hybrid DFT (HSE06) predicts that Sr3Hf2Se7 (I4/mmm) (on the lattice of Ba3Hf2Se7) has a mean nearest-neighbor separation of 2.791 Å and an average first-shell bond length around the Sr site of 3.570 Å. DFT-PBEsol predicts that BaFe4LaO7 (I-4) has a maximum local spin moment of 3.596 μB. DFT (r2SCAN) predicts that K2PdS2 (Immm) has a Voigt–Reuss–Hill shear modulus of 20.18 GPa, a Hill Young's modulus E_H of 51.50 GPa, a Voigt-Reuss-Hill Poisson ratio ν_VRH of 0.276, a polycrystalline longitudinal sound velocity of 4.369 km s⁻¹ and a transverse sound velocity v_t of the polycrystalline aggregate of 2.431 km s⁻¹. hybrid DFT (HSE06) gives tetragonal perovskite strontium stannate (-1.2% uniaxial strain along [110]) a mean atomic volume of 13.1 Å^3/atom. Measurements on unstrained SrSnO3 (Pnma) find a volume of 13.07 Å³/atom (diffraction). hybrid DFT (HSE06) gives C5Pb4Si (R3m) (remark: doubtful: it includes the strain energy of another functional's geometry) an E_f of 1.76 eV atom⁻¹. DFT (LDA) predicts that BrCl2Rb (R-3m) (+1% biaxial strain in the (0001) plane) has an effective mass of electrons of 0.89 m_e. DFT (LDA) predicts that Ga2NiRu2 (I4mm) has a D(E) averaged from about 0.2 eV below to about 0.2 eV above E_F of 1.310 states/eV per atom. TPSS gives BiNi6Ti (P4/mmm) a D(E) averaged from about 0.2 eV below to about 0.2 eV above E_F of 0.535 states/eV per atom. PET-OMAD-S+D3(BJ) (machine-learned potential) gives BrIN2Ti2 (Pmm2) an E_f of -1.53 eV atom⁻¹. hybrid DFT (HSE06) gives Al3EuMg (I-4m2) (remark: without LO-TO splitting) a highest phonon wavenumber at q = 0 (without LO–TO splitting) of 371 cm⁻¹. HSE06+D3(BJ) predicts that As4Te3S3 (Cm) (remark: doubtful: it includes the strain energy of another functional's geometry) has an E_f of -0.04 eV atom⁻¹. B3PW91 gives LaN2OTa (Fmmm) a calculated min. direct gap of 2.022 eV. In experiments on LaN2OTa (alloy, Imma), the band gap is 2.0 eV (optical measurement). LAK gives InO6SbSc2 (R3) (on the lattice of Sc2BiSbO6) a calculated electronic band gap of 2.07 eV. DFT (LDA) predicts that tin(II) bromide (Pnma) (+3% uniaxial strain along [001]) has a strain energy per atom of 0.725 meV per atom and a uniaxial stress σ (positive in tension) of 0.247 GPa. DFT (r2SCAN) predicts that MnTiZr6 (P-6m2) has a D_calc of 6.212 g/cm3, a mean nearest-neighbor separation of 3.060 Å, an a-axis length of 6.336 Å, a lattice constant c of 4.998 Å and a ⟨d_NN⟩ (Mn site, 12-fold coordination) of 3.117 Å. BEEF-vdW predicts that Cu2MnS4Sb (Fmm2) (spins parallel) has a magnetic moment of 0.51 μB/atom. DFT-PBEsol predicts that BiCo2GaNb2 (I-42d) has a bulk modulus K of 167 GPa. PET-MAD-S 1.6 (machine-learned potential) gives In5GaP6 (C2/m) (remark: without LO-TO splitting) a highest phonon wavenumber at q = 0 (without LO–TO splitting) of 339 cm⁻¹. DFT (r2SCAN) gives BaIr2Tl5 (Immm) (at 3 GPa) an a-axis length of 4.377 Å, a b of 7.937 Å, a lattice constant c of 11.49 Å, a D_calc of 12.84 g/cm3, a mean nearest-neighbor separation of 2.788 Å and a shortest Ir nearest-neighbour distance of 2.615 Å. PBEsol+DMFT gives Ca2Ni2O5 (P4/mmm) (+3.6% biaxial strain in the (110) plane, other dimensions held) (remark: doubtful: differences from other cells or methods may come from unequal k-meshes, smearings or other settings) an effective mass enhancement of 3.268. SevenNet-l3i5 (machine-learned potential) gives CuZrF6 (P-3) a highest Gamma-point phonon wavenumber of the calculated cell of 653.4 cm⁻¹ and a total-energy difference E − E(ordered R-3) of 84.70 meV per atom. r2SCAN+D3(BJ) gives C2H6Cl5TaTe (Cmc2_1) (at 3 GPa) a mean atomic volume of 15.0 Å^3/atom. Experiment gives C2H6Cl5TaTe (Cmc21) at ambient pressure a volume of 17.25 Å³/atom (100 K, diffraction). WC gives BaPd2As2 (C2/m) (at 3 GPa) a mean atomic volume of 20.3 Å^3/atom. DFT (LDA) predicts that γ-tellurium dioxide (P2_12_12_1) (+6.75% shear strain between [010] and [100]) has a hole effective mass m_h* harmonically averaged over directions of 3.483 m_e. N12-SX gives iron arsenide (I4_1md) a maximum local spin moment of 2.089 μB. In the lab, FeAs (MnP type, Pnma) shows an ordered moment of 0.5 μB (for Fe, double helix magnetic order). PET-OMat-S (machine-learned potential) predicts that CaFeP2Rh (C2) has a Voigt–Reuss–Hill shear modulus of 69.53 GPa, a Hill Young's modulus E_H of 164.3 GPa, a highest Gamma-point phonon wavenumber of the calculated cell of 401.7 cm⁻¹, a total-energy difference E − E(ordered I-4m2) of -32.83 meV per atom, a Voigt-Reuss-Hill Poisson ratio ν_VRH of 0.181 and a polycrystalline longitudinal sound velocity of 5.617 km s⁻¹. DFT-PBEsol predicts that LiNaO6Ta2 (R3) (R3 order with 46% unlike pairs) (remark: doubtful: two programs disagree under PBEsol) has a relative energy taking the R3 atomic ordering with 100% unlike-species pairs as zero of 23.95 meV per atom. MACE-MPA-0 (machine-learned potential) predicts that Sc2SbSe (R-3m) (-1.2% biaxial strain in the (11-20) plane) has a mean atomic volume of 22.6 Å^3/atom. DFT-PBEsol predicts that Sr3Zr2O7 (I4/mmm) has a mean atomic volume of 14.7 Å^3/atom. DFT (LDA) gives titanium tritelluride (P4/mmm) (on the lattice of SnTe3) (remark: doubtful) an average band velocity magnitude at E_F of 3.409 10⁵ m/s. DD-r2SCANH predicts that CuNa5O2Te (P4/mmm) (+2.4% shear strain between [100] and [001]) has a calculated electronic band gap of 3.65 eV. TASK gives Fe5Si7 (I4mm) (-1% biaxial strain in the (001) plane) a D(E) averaged from about 0.4 eV below to about 0.4 eV above E_F of 0.528 states/eV per atom, a spin polarization near the Fermi level of -64.62 % and a maximum local spin moment of 1.423 μB.